Computed values

We ran LDA on Cs (Im-3m) and found that its a-axis length is 5.763 angstrom. Experiment gives it a = 6.141 Å (bcc, 293 K).
We ran BEEF-vdW on monoclinic CrCl3 and found that its calculated minimum direct band gap is 1.75 eV. Experimentally, it has an optical gap of 3.1 eV (monoclinic layered, optical transmission).
When Mn7SiO12 (I41/acd) is calculated with vdW-DF2 (remark: in its own antiferromagnetic order), the net spin moment is 0.00 μB/atom.
When tetragonal TlSe (on the r2SCAN+rVV10 structure) is calculated with r2SCAN+rVV10 with independent particles and HSE06's gap, where absorption reaches 1 per μm (remark: by direct transitions alone, 0.86 eV above the indirect gap), the calculated optical bandgap is 1.33 eV. In experiments on it, the band gap is 0.73 eV (tetragonal, single crystal, indirect, optical absorption).